Computed values

DFT-LDA predicts that Hf1 Nb1 Te4 (P-3m1, #164) has a calculated VBM–CBM gap of 0.0 eV.
HSE predicts that Ag3 Re5 (Cmm2, #35) has a calculated VBM–CBM gap of 0.0 eV.
DFT-LDA predicts that C3 Hf4 Sn1 (P6_3/mmc, #194) has a calculated VBM–CBM gap of 0.0 eV.
HSE gives Se4 Si1 Zr1 (I4_1/a, #88) a calculated VBM–CBM gap of 0.5 eV.
GGA-PBEsol gives chalcopyrite copper aluminum telluride (-2.25% uniaxial strain along [001]) a calculated VBM–CBM gap of 1.1 eV. When unstrained CuAlTe2 (I-42d) is measured, the band gap is 2.06 eV.
evGW0@r²SCAN gives Hg2 Pb2 Se1 Te3 (P-4m2, #115) a calculated VBM–CBM gap of 0.8 eV.
HSE predicts that Al6 As6 Ga1 In3 Sb4 (C2, #5) (+2% uniaxial strain along [100]) has a calculated VBM–CBM gap of 1.3 eV.
HSE predicts that Ba1 Fe1 O6 Rh1 (P312, #149) (at 4.5 GPa) (remark: doubtful) has a calculated VBM–CBM gap of 1.6 eV.